Q: What does HSE06 give for sulvanite-type Cu<sub>3</sub>VTe<sub>4</sub>?
A: The calculated least direct gap is 1.34 eV.

Q: What does LDA give for Mg<sub>2</sub>ScSbO<sub>6</sub> (R3)?
A: The calculated least direct gap is 4.08 eV.

Task: estimate the HSE06 result for ZnAc2O4 (I4/mmm).
Answer: calculated least direct gap 2.75 eV

Task: estimate the r2SCAN result for Ca<sub>2</sub>P<sub>2</sub>Se<sub>6</sub> (P2<sub>1</sub>/c).
Answer: density 4.04 g/cm³, energy above competing phases -83 meV/atom and cohesive energy 3.67 eV/atom

Q: What does r2SCAN give for LaRh<sub>6</sub>InGe<sub>3</sub> (P-6m2)?
A: The energy of formation is -0.64 eV per atom.

Q: What does r2SCAN+U give for β-MnO<sub>2</sub> (P4<sub>2</sub>/mnm)?
A: The largest atomic moment is 2.52 μB, the magnetisation is 0.00 T and the lead of parallel spins over the best other order is -31 meV per magnetic atom.
When it is measured, the ordered moment is 2.34 μB (rutile, for Mn, neutron scattering).

Q: What does PBE give for PrMg<sub>2</sub> (Fd-3m)?
A: The density is 3.80 g/cm³, the energy above competing phases is 15 meV/atom and the states at Fermi level is 1.05 per eV per atom.

Task: estimate the PBE result for fluorite PaO<sub>2</sub>.
Answer: net moment 0.00 μB per atom